First-principles data

Formula & Space group & Case & Functional & Remark & Result & observed \\
\hline
inverse Heusler RuMn$_2$Si (110) surface & - & 6.1 Å film & GGA-PBEsol & doubtful & average nearest-neighbour interatomic distance 2.436 angstrom; z$_{max}$ − z$_{min}$ of the slab's atomic positions 4.207 angstrom; shortest nearest-neighbor distance 2.398 angstrom & - \\
rhombohedral GeBi$_2$Te$_4$ & R$\bar{3}$m & neutral Ge-on-Te antisite defect (3-fold site), 28-atom cell, from the pure elements & GGA-PBEsol & doubtful: it includes the strain energy of another functional's geometry & E$_f$ 1.70 eV & - \\
Ba2CaMoO6 & Fm-3m & - & GGA-PBE & doubtful & CBM effective mass 0.87 m_0 & - \\
Co4Pd3 & C2/m & (100) surface, 15.6 Å film & GGA-PBEsol & - & average nearest-neighbour interatomic distance 2.462 angstrom; z$_{max}$ − z$_{min}$ of the slab's atomic positions 15.04 angstrom; shortest nearest-neighbor distance 2.358 angstrom & - \\
RhPtAl2 & P4/mmm & (110) surface, 11.0 Å film & GGA-PBEsol & doubtful: it includes the strain energy of another functional's geometry & γ$_{surf}$ 1.43 J m⁻² & - \\
Au & I4/mmm & (100) surface, 8.5 Å film & EAM (force field) & - & γ$_{surf}$ 1.48 J m⁻² & Au (Fm-3m): mean surface energy 1.37 J/m² \\
GaP & - & (110) slab, about 10 Å thick & PBE0@PBE & - & ionization potential 6.09 eV & - \\
rhombohedral CdCl$_2$ & R$\bar{3}$m & 2D sheet, 2 layers & LAK & - & ionization potential 8.50 eV & - \\
rutile-type ZrO2 & P42/mnm & (100) surface, 9.8 Å film & GGA-PBE & - & ionization potential 7.54 eV & - \\
TiWAl6 & C2/m & (010) surface, 9.5 Å film & EAM (force field) & - & γ$_{surf}$ 1.11 J m⁻² & - \\
BiNa & - & (110) slab, about 14 Å thick ({100} on the underlying cubic axes), with K for the outermost Na & DFT-LDA & - & calculated E$_g$ 0.00 eV & - \\
tetragonal Zn$_2$CdS$_2$Se (100) surface & I$\bar{4}$m2 & 5.9 Å film & PBEsol+D3(BJ) & doubtful: it includes the strain energy of another functional's geometry & γ$_{surf}$ 0.71 J m⁻² & - \\
BaAlSiH & P3m1 & (11-20) surface, 10.8 Å film & r²SCAN & - & EA 3.14 eV & - \\
zinc blende ZnS & F$\bar{4}$3m & - & revPBE+D3(BJ) & - & average volume per atom 19.1 Å³/atom & volume 19.84 Å³/atom (diffraction) \\
rhombohedral Al$_2$In$_3$P$_5$ & R3m & - & GGA-PBEsol & - & formation energy from the elements -0.32 eV/atom & - \\
β-Si3N4 & P63/m & - & GGA-PBE & - & calculated largest gap near E$_F$ 4.311 eV; calculated energy separation between the highest filled and lowest empty states 4.311 eV & Si3N4 (amorphous): band gap 5.0 eV (stoichiometric) \\
orthorhombic BiSI & Pnma & - & PET-OMat-S+D3(BJ) (machine-learned potential) & doubtful: it relaxed to a cell whose proportions differ from the given one's by over 8% & average volume per atom 29.8 Å³/atom & volume 29.62 Å³/atom (diffraction) \\
trigonal Ga$_4$N$_2$PAs & P3m1 & neutral Ga vacancy (next to 3 N), 32-atom cell & PBE+D3(BJ) & - & mean density of states in a window of roughly ±0.4 eV centred on E$_F$ 0.229 states/eV per atom & - \\
orthorhombic GeSiO$_4$ (100) surface & Cmmm & 12.3 Å film & HSE06@PBE & - & EA 4.99 eV & - \\
AlCu & P-6m2 & - & GGA-PBEsol & - & average volume per atom 13.3 Å³/atom & AlCu (C2/m): volume 14.03 Å³/atom (diffraction) \\
rhombohedral Pb$_5$S$_2$Se$_2$Te (11$\bar{2}$0) surface & R$\bar{3}$m & 4.3 Å film & GGA-PBEsol & - & γ$_{surf}$ 0.26 J m⁻² & - \\
trigonal CuAl$_2$ & P$\bar{3}$m1 & Ag-on-Cu substitution, under +2% of biaxial strain in the (0001) plane ({111} on the underlying cubic axes), 1 in 9 & GGA-PBEsol & - & lattice constant a 2.889 angstrom; lattice parameter c 6.148 angstrom; average of the 12 shortest interatomic distances from the doping site 2.771 angstrom; ΔV/V (per-atom volumes) 0.781 % & - \\
In$_6$Te$_5$S & - & 2D sheet & PET-OMAD-S (machine-learned potential) & doubtful: the cell and its end members may not have kept one structure & alloy formation energy referenced to the corresponding InTe and InS sheets 6.284 meV per atom & - \\
MnSe & R-3m & neutral Mn-on-Se antisite, 28-atom cell & GGA-PBE & - & average outward displacement of the defect's nearest neighbors -0.410 angstrom; maximum host-atom displacement Δr$_{max}$ 1.207 angstrom & - \\
chalcopyrite GaCuSe$_2$ (110) surface & - & 4.0 Å film & GGA-PBE & - & EA 3.77 eV & GaCuSe2 (I-42d): electron affinity 4 eV \\
ilmenite-type NbLiO$_3$ (0001) surface & R$\bar{3}$ & 18.9 Å film & GGA-PBE & doubtful: it includes the strain energy of another functional's geometry & γ$_{surf}$ 0.32 J m⁻² & - \\
rhombohedral Cs$_2$ClBr & R$\bar{3}$m & - & r2SCAN+SOC & doubtful & directionally averaged hole effective mass (harmonic mean) 2.550 m_0 & - \\
tetragonal TiZrN$_2$ (110) surface & P4/mmm & 4.4 Å film & DFT-LDA & - & E$_{vac}$ − E$_F$ 2.84 eV & - \\
orthorhombic NbPS (001) surface & Immm & 6.0 Å film & GGA-PBE & - & E$_{vac}$ − E$_F$ 5.06 eV & - \\
tetragonal Ga$_2$BaLi$_2$ (100) surface & I4/mmm & 4.9 Å film & WC & - & E$_{vac}$ − E$_F$ 1.63 eV & - \\
WO3 & Im-3 & Mo substituting for W, 1 in 8 & GGA-PBEsol & - & calculated largest gap near E$_F$ 0.346 eV; calculated energy separation between the highest filled and lowest empty states 0.346 eV & undoped WO3 (γ, monoclinic I): band gap 2.6 eV (298 K) \\
KYS2 & R-3m & (11-20) surface, 8.1 Å film & r2SCAN+D3(BJ) & - & ionization potential 4.90 eV & - \\